Simulation summary

InGaSb2 (P3m1)
functional: GGA-PBEsol
remark: without LO-TO splitting
maximum zone-center phonon frequency (no LO-TO splitting): 205 cm-1

Ge$_5$Si (Imm2), uniaxial strain ∥ [100]: -3%
functional: GGA-PBEsol
remark: without LO-TO splitting
maximum zone-center phonon frequency (no LO-TO splitting): 394 cm-1

Ag$_3$In (Pm$\bar{3}$m), using the Cd$_3$In cell parameters
functional: GGA-PBEsol
remark: without LO-TO splitting
maximum zone-center phonon frequency (no LO-TO splitting): 74 cm-1

rocksalt lithium hydride, uniaxial strain ∥ [111]: -2%
functional: GGA-PBE
remark: without LO-TO splitting
maximum zone-center phonon frequency (no LO-TO splitting): 608 cm-1
experiment: unstrained LiH (Fm-3m): highest zone-centre phonon 592 cm⁻¹ (zone-centre TO phonon)